Formula & Symmetry & Theory & V/N [A^3/atom] & measured \\
\hline
orthorhombic Ra(BF4)Cl & Pmn2_1, No. 31 & DFT (r2SCAN) & 18 & - \\
rhombohedral Ba2Be2UO6 & R-3m, No. 166 & r²SCAN+U & 15 & - \\
triclinic C18H14O2S2 & P-1, No. 2 & r²SCAN+rVV10 & 10 & volume 10.94 Å³/atom (293 K, diffraction) \\
Rh5Pt4Zn & Pmmm & DFT (r2SCAN) & 14 & - \\
triclinic C14H13N5OZn & P-1, No. 2 & r²SCAN+rVV10 & 9 & - \\
monoclinic Bi3InMo2O12 & C2/c, No. 15 & DFT (r2SCAN) & 14 & - \\
orthorhombic Mg5Rh6As & Immm, No. 71 & DFT (r2SCAN) & 14 & - \\
BaAg3Se3 & P63/m & r²SCAN+rVV10 & 29 & - \\
orthorhombic CrOsO4 & Cmmm, No. 65 & r²SCAN+U & 10 & - \\
orthorhombic IrAgZn6 & Pmm2, No. 25 & DFT (r2SCAN) & 14 & - \\
monoclinic C3H9Cl4SSb & C2/c, No. 15 & r²SCAN+rVV10 & 14 & volume 14.96 Å³/atom (293 K, diffraction) \\
In2Sn2Se5 & C2/m & r²SCAN+rVV10 & 29 & - \\
NaCdBi & P63mc & r²SCAN+rVV10 & 27 & - \\
monoclinic C6H3KN2O4 & Cc, No. 9 & r²SCAN+rVV10 & 11 & volume 11.72 Å³/atom (293 K, diffraction) \\
cubic Na3CeF8 & Pm-3m, No. 221 & DFT (r2SCAN) & 13 & - \\
rhombohedral Cs2PbTa6Cl18 & R-3, No. 148 & DFT (r2SCAN) & 26 & volume 24.98 Å³/atom (diffraction) \\